DFT results

When InGa3AlN5 (Imm2) is calculated with DFT (PBE), the volumetric mass density is 5.672 g cm⁻³, the average nearest-neighbour interatomic distance is 1.978 angstrom, the cell length a is 3.260 angstrom, the b-axis lattice constant is 3.261 angstrom, the cell length c is 23.19 angstrom and the average distance from the N site to its 4 nearest neighbors is 2.003 angstrom.
We ran r2SCAN meta-GGA on Ba2ScSbO6 (Fm-3m) and found that its atomic volume is 13.9 Å^3/atom.
When indium aluminum gallium arsenide (In3AlGaAs5) (Cm, no. 8) (uniaxial strain ε = -1% along [010]) is calculated with HSE06@PBE, the calculated energy band gap is 0.82 eV.
We ran DFT (PBE) on ordered Ta0.5Nb0.5N (Pmm2, no. 25) (biaxial ε∥ = +1.2%, (100) plane) and found that its maximum distance from Ta to its first-shell neighbors is 2.250 angstrom and its strain perpendicular to the (100) plane is -0.406 %.
When BaSb2O6 (P-31m, no. 162) (biaxial ε∥ = -0.8%, (0001) plane) is calculated with DFT (PBEsol), the atomic volume is 15.8 Å^3/atom. Measurements on unstrained BaSb2O6 (P-31m) find a volume of 15.59 Å³/atom (294 K, diffraction).
We ran PW91 on B2NP (R3m, no. 160) and found that its atomic volume is 9.0 Å^3/atom.
We ran MEAM (force field) on intermetallic MnCo4Ni3 (P-4m2, no. 115) (uniaxial strain ε = +1% along [001]) and found that its atomic volume is 11.2 Å^3/atom.
When hexagonal ZnS (biaxial ε∥ = -2.4%, (11-20) plane) is calculated with DFT (PBE) (remark: without LO-TO splitting), the highest-frequency Γ mode without LO–TO splitting is 338 cm^-1. When unstrained ZnS (F-43m) is measured, the highest zone-centre phonon is 277 cm⁻¹ (Raman scattering at room temperature).
When Hf2PtNiSi2 (P21/m) is calculated with MACE-MPA-0 (machine-learned potential), the compression modulus is 187 GPa.
We ran DFT-LDA on potassium scandium silver oxide (KScAg4O4) (I-4m2, no. 119) (at p = 20 GPa) and found that its average electron effective mass is 0.29 m_0.
When manganese iron oxide (MnFeO3) (R3c, no. 161) (at p = 6 GPa) is calculated with PBE+U (remark: doubtful), the DOS within ~0.2 eV of EF is 0.386 states/eV per atom and the DOS spin polarization near EF is -14.13 %.
We ran DFT-LDA on ordered Mo0.75W0.25S2 (Imm2, no. 44) and found that its calculated energy band gap is 0.67 eV.
We ran PET-OMat-S (machine-learned potential) on iridium palladium nickel silicide (IrPdNi2Si4) (Pm, no. 6) and found that its softest optical mode frequency at q = 0 (negative if unstable) is 109.3 cm^-1.
When vanadium molybdenum carbide (VMo2C3) (P-6m2, no. 187) is calculated with DFT (PBEsol) (remark: doubtful: it includes the strain energy of another functional's geometry), the formation energy is -0.20 eV atom⁻¹.
When cubic CaTiO3 (Pm-3m, no. 221) (at p = 4 GPa) is calculated with r2SCAN meta-GGA, the calculated energy band gap is 2.38 eV. In the lab, CaTiO3 (perovskite, Pnma) at ambient pressure shows a band gap of 3.5 eV (approximate).
When ordered Sr0.5Ca0.5Te (P4/mmm, no. 123) is calculated with rVV10, the calculated minimum direct band gap is 1.544 eV.
We ran PET-OMat-S (machine-learned potential) on indium manganese iron oxide (In2MnFeO6) (P-6m2, no. 187) and found that its atomic volume is 12.2 Å^3/atom.
When a sheet of SnSeS (+0.75% equibiaxial in-plane strain) is calculated with HSE06@PBE, the E_vac − E_VBM is 6.66 eV.
We ran DFT (PBEsol) on wurtzite AlSb (biaxial ε∥ = -0.75%, (0001) plane) and found that its calculated energy band gap is 1.06 eV. In the lab, unstrained AlSb (zincblende, F-43m) shows a band gap of 1.63 eV.
When RbNa5S6 (Amm2) is calculated with LAK, the calculated minimum direct band gap is 2.400 eV.
When gadolinium copper indium oxide (GdCuInO4) (I4mm, no. 107) is calculated with DFT (PBEsol), the atomic volume is 12.0 Å^3/atom.
We ran GLLB-SC on ordered Sn0.1Si0.4Ge0.5 (I-4, no. 82) and found that its hole effective mass (harmonic mean over directions) is 0.143 m_0.
When intermetallic Nb2AlNi (Pmm2, no. 25) (at p = 8 GPa) is calculated with DFT (PBEsol), the atomic volume is 14.5 Å^3/atom.
We ran DFT-LDA on magnesium cadmium tin oxide (MgCdSn2O6) (R3, no. 146) and found that its hole effective mass (harmonic mean over directions) is 2.083 m_0.
We ran DFT (PBE) on PbFCl (P63/mmc, no. 194) (uniaxial [0001] strain of +1%, laterally clamped) and found that its average nearest-neighbour interatomic distance is 2.720 angstrom, its shortest Pb nearest-neighbour distance is 2.458 angstrom and its maximum distance from Pb to its first-shell neighbors is 2.458 angstrom.
When LiCd5O3F5 (R3m, no. 160) (biaxial ε∥ = -0.5%, (0001) plane) is calculated with DFT (PBEsol), the cell length a is 6.663 angstrom, the cell length c is 16.20 angstrom, the volumetric mass density is 5.694 g cm⁻³, the average nearest-neighbour interatomic distance is 2.141 angstrom, the shortest O nearest-neighbour distance is 2.125 angstrom and the maximum distance from O to its first-shell neighbors is 2.236 angstrom.
When lanthanum scandium nickel oxide (LaScNiO4) (I4mm, no. 107) is calculated with LAK, the DOS within ~0.2 eV of EF is 0.103 states/eV per atom, the DOS spin polarization near EF is -19.07 % and the max. atomic spin moment ms is 1.597 Bohr magnetons.
We ran SevenNet-0 (machine-learned potential) on ordered PbSe0.5Te0.5 (R-3m, no. 166) and found that its atomic volume is 32.8 Å^3/atom.
When calcium cadmium bromide (CaCdBr4) (P2/m, no. 10) is calculated with PBE+D3(BJ), the static dielectric constant is 7.0.
We ran r2SCAN+rVV10 on barium zirconium titanium oxide (Ba3ZrTi2O9) (Pmm2, no. 25) (at p = 6 GPa) (remark: doubtful) and found that its hole effective mass (harmonic mean over directions) is 1.294 m_0.
When magnesium cadmium zinc oxide (MgCdZnO3) (P21, no. 4) (biaxial ε∥ = +3%, (001) plane) is calculated with vdW-DF-C09, the calculated minimum direct band gap is 1.097 eV.
When rhenium telluride (ReTe2) (P63/mmc, no. 194) is calculated with rVV10, the formation energy is 0.26 eV atom⁻¹.